Simulation summary

orthorhombic CoFe [Pnma, no. 62], constrained to the CoRh lattice / MACE-MPA-0 (machine-learned potential) / K0: 128 GPa [lab value: unstrained CoFe (Pm-3m): bulk modulus = 188 GPa (300 K)]
Y4Au2ZnGa [R-3m] / PBEsol / K0: 82 GPa
trigonal AlGaN₂ [P3m1, no. 156] / r2SCAN / K0: 204 GPa
rhombohedral CaIn₂SnO₆ [R3̄, no. 148] / PBEsol / K0: 98 GPa
tetragonal FeCo₂Ga [P4/mmm, no. 123] / SevenNet-0 (machine-learned potential) / K0: 145 GPa
monoclinic CoSi₂ (cobalt disilicide) [C2/m, no. 12], constrained to the CoGe₂ lattice / r2SCAN / K0: 81 GPa [lab value: CoSi2 (Fm-3m): bulk modulus = 158 GPa (298 K, 660 Å film on Si(100), from fitted C11 and C12, Brillouin scattering)]
cubic AgTlGeF₆ [F4̄3m, no. 216], constrained to the NaTlGeF₆ lattice / PBEsol / K0: 70 GPa
tetragonal Ti₂Mn₂Co₂GaAl [P4̄m2, no. 115] / LDA / K0: 214 GPa
trigonal Ca₂Al₂Te₅ [P3̄m1, no. 164] / rev-vdW-DF2 / K0: 28 GPa
tetragonal MnFeCo₄Ga₂ [P4/mmm, no. 123] / PBEsol / K0: 219 GPa
tetragonal SnTe₃ [P4/nmm, no. 129] / PET-OMat-S (machine-learned potential) / K0: 44 GPa
triclinic Ag₃AuSb₄Te₄ [P1̄, no. 2], P1̄ ordering, 50% unlike pairs / PET-OMat-S (machine-learned potential) / K0: 27 GPa
tetragonal Sc₂ZnAl [P4/mmm, no. 123] / HSE06 / K0: 81 GPa
CoPtPd2 [Pmm2] / MACE-MPA-0 (machine-learned potential) / K0: 191 GPa
tetragonal MnPd₆In [P4/mmm, no. 123] / SevenNet-0 (machine-learned potential) / K0: 143 GPa
Cs2CdZnF6 [Fm-3m] / optB88-vdW (remark: doubtful: the differences between the cells may be largely numerical noise or rounding) / K0: 66 GPa